{"formula": "Fe3H9S2O15", "sg": "P1, no. 1", "xc": "r²SCAN+U+rVV10", "highest magnetic moment on any atom [μB]": 4.01, "magnetisation μ0M [T]": 0.00, "E(lowest non-FM order) − E(FM) [meV per magnetic atom]": -86}
{"formula": "Nb4O5", "sg": "Cmmm, no. 65", "xc": "r²SCAN", "calculated density [g/cm^3]": 6.76, "signed distance to the hull of all other phases (positive above) [meV atom⁻¹]": 32, "cohesion energy [eV atom⁻¹]": 6.83, "D(EF) [per eV per atom]": 0.24}
{"formula": "Fe9Ti3O16", "sg": "P-1", "xc": "derived from the RPA on the spins' coupling (on r²SCAN+U's orbitals)", "energy gain of the best antiparallel spin arrangement over parallel alignment in the random phase approximation [meV per magnetic atom]": 75}
{"formula": "La3SbN2", "sg": "Pmmn", "xc": "r²SCAN+rVV10", "magnetic moment per atom [μ_B/atom]": 0.0}
{"formula": "Cu2CoO4", "sg": "Fd-3m, no. 227", "xc": "r²SCAN+U+rVV10", "calculated density [g/cm^3]": 5.95, "signed distance to the hull of all other phases (positive above) [meV atom⁻¹]": 82, "D(EF) [per eV per atom]": 0.03}
{"formula": "hafnium indium carbide MAX phase", "xc": "r²SCAN", "calculated density [g/cm^3]": 11.42, "cohesion energy [eV atom⁻¹]": 6.50, "D(EF) [per eV per atom]": 0.232, "expt.": "density = 11.57 g/cm³ (theoretical density from lattice parameters)"}
{"formula": "Cu5FeO8", "sg": "F-43m, no. 216", "xc": "r²SCAN+U", "highest magnetic moment on any atom [μB]": 3.72, "magnetisation μ0M [T]": 0.25, "E(lowest non-FM order) − E(FM) [meV per magnetic atom]": -86}
{"formula": "Cr3Rh3S8", "sg": "P-1, no. 2", "xc": "PBEsol+DMFT at 600 K with a fixed double counting, paramagnetic", "paramagnetic DMFT band gap [eV]": 0.0, "maximum instantaneous local moment along a single axis (DMFT) [μB]": 3.58, "maximum persistent local moment μ_loc (one Cartesian component, paramagnetic DMFT) [μB]": 3.37}
{"formula": "Ge3Se2S", "sg": "P3m1, no. 156", "xc": "r²SCAN+rVV10", "ΔHf [eV atom⁻¹]": -0.2}
{"formula": "Li2Mg3Cl8", "sg": "C2/m", "xc": "HSE", "computed band gap [eV]": 6.9}
{"formula": "Pd4InSi(011) surface", "sg": "Pmc21, no. 26", "xc": "r²SCAN", "surface formation energy [J m-2]": 1.4}
{"formula": "CrCl2F", "sg": "Immm, no. 71", "xc": "HSE", "computed smallest direct band-gap energy Eg,dir [eV]": 4.04}
{"formula": "wurtzite ZnSe", "sg": "P63mc", "xc": "r²SCAN", "bulk elastic modulus [GPa]": 65, "expt.": "ZnSe (F-43m): bulk modulus = 64 GPa"}
{"formula": "Fe8Co2Ge", "sg": "C2/m, no. 12", "xc": "r²SCAN", "shear modulus G [GPa]": 76, "elastic modulus (E) [GPa]": 198}
{"formula": "FeCo3Ge", "sg": "R-3m, no. 166", "xc": "r²SCAN", "calculated density [g/cm^3]": 8.91, "signed distance to the hull of all other phases (positive above) [meV atom⁻¹]": 30, "cohesion energy [eV atom⁻¹]": 4.68, "D(EF) [per eV per atom]": 0.35}
{"formula": "CsTe2S4", "sg": "P1, no. 1", "xc": "r²SCAN", "ΔHf [eV atom⁻¹]": -0.4}
{"formula": "DyMgIn", "sg": "P-62m, no. 189", "xc": "r²SCAN", "calculated density [g/cm^3]": 6.64, "signed distance to the hull of all other phases (positive above) [meV atom⁻¹]": -82, "D(EF) [per eV per atom]": 0.13}
{"formula": "Sr2SnS5", "sg": "P21212, no. 18", "xc": "HSE", "computed smallest direct band-gap energy Eg,dir [eV]": 1.99, "calculated density [g/cm^3]": 3.96, "signed distance to the hull of all other phases (positive above) [meV atom⁻¹]": 23, "expt.": "Sr2SnS5 (orthorhombic): density = 4 g/cm³ (X-ray density)"}
{"formula": "Dy6InS4", "sg": "Cmcm, no. 63", "xc": "r²SCAN", "calculated density [g/cm^3]": 7.89, "signed distance to the hull of all other phases (positive above) [meV atom⁻¹]": -8, "D(EF) [per eV per atom]": 0.44}
{"formula": "ZnGaAlTe4", "sg": "I-4, no. 82", "xc": "r²SCAN+rVV10", "calculated density [g/cm^3]": 5.28, "signed distance to the hull of all other phases (positive above) [meV atom⁻¹]": 1, "cohesion energy [eV atom⁻¹]": 3.14}
{"formula": "Be2Si2As3P", "sg": "C2, no. 5", "xc": "diffusion Monte Carlo on cohesion (with LDA's fixed nodes)", "diffusion Monte Carlo cohesive energy [eV atom⁻¹]": 3.85}
{"formula": "Y2Co7B3", "sg": "P6/mmm", "xc": "r²SCAN", "calculated density [g/cm^3]": 7.48, "signed distance to the hull of all other phases (positive above) [meV atom⁻¹]": 44, "cohesion energy [eV atom⁻¹]": 5.30, "D(EF) [per eV per atom]": 0.51}
{"formula": "LaPd2In", "sg": "P63/mmc, no. 194", "xc": "r²SCAN+rVV10", "volume per atom [A^3/atom]": 22, "expt.": "volume = 21.84 Å³/atom (293 K, diffraction)"}
{"formula": "AgBC4N4", "sg": "P-43m", "xc": "HSE", "volume per atom [A^3/atom]": 19}